Calculated properties

Formula	Symmetry	Case	Functional	Remark	Atomic volume [Å3/atom]	observed
LaNi3Cu2	P6/mmm	+1.2% biaxial strain in the (0001) plane	HSE06	-	15	-
AlBr₂I	P1̄	under 6 GPa pressure	LDA	-	25	-
RhCu₂Al₃	P3̄m1	-	rev-vdW-DF2	-	13	-
Ge₉Si₅	R3m	-	GFN1-xTB (tight binding)	-	23	-
MoS₂	P4₂/mnm	-	WC	-	18	MoS2 (R3m): volume = 17.61 Å³/atom (diffraction)
Mo3Cu	Pm-3n	-	AM05	-	14	-
B₂NSb	I4̄2d	-	r²SCAN	-	11	-
FeP₂	I4/mcm	-	HSE06	-	11	-
LaAlS2	Pmn21	-	HISS	-	22	-
FeNi₅	P4/mmm	-	GGA-PBEsol	-	11	-
Mg₃NSb	Pm3̄m	-	PBEsol0	-	16	-
Al₃BN₄	P4̄3m	-	PET-OMAD-S (machine-learned potential)	-	9	-
Ti₃ZnC	P6₃/mmc	-	PET-OMat-S (machine-learned potential)	-	14	-
Ni3In	P63/mmc	+1.5% biaxial strain in the (11-20) plane	HISS	doubtful: the cell isn't fully relaxed	14	-
NaGaSTe	Cc	-	r2SCAN+SOC	-	28	-
Ba₂Er₂O₅	C2/m	under biaxial strain of +2.25% in the (010) plane	PET-OMat-S+D3(BJ) (machine-learned potential)	-	17	-